DFT results

AgCrSi2O6 in C2/c was studied in r2SCAN (remark: the magnetic order is undecided), where its net moment equals 0.30 μB/atom.
Zr2NiRh5B2 in I4/mmm was studied in r2SCAN, where its bulk modulus equals 229 GPa.
When SbCl5 (P63/mmc) is measured, the volume is 32.43 Å³/atom (diffraction). Within PBE+D3, SbCl5 in C2/m is found to have a volume of 28.3 Å³/atom.
Within PBE, anti-Ruddlesden-Popper Ba4Sb2O in I4/mmm is found to have a calculated band gap of 0.67 eV.
When Pd2Sn (paolovite, Pnma) is measured, the density is 11.08 g/cm³ (calculated from cell, X-ray). Within r2SCAN, Pd2Sn in Pnma (without spin polarization) is found to have a density of 10.91 g/cm³, a cohesive energy of 4.35 eV/atom and a states at Fermi level of 0.362 per eV per atom.
Within HSE06, RaBaTh2O6 in Fm-3m is found to have a net moment of 0.00 μB/atom.
Cs2Li2Zn3Se5 in Cm was studied in r2SCAN, where its volume equals 26.2 Å³/atom.
SrCaNCl in R-3m was studied in HSE06, on the structure from r2SCAN+rVV10, where its electronic permittivity in HSE06 equals 4.13.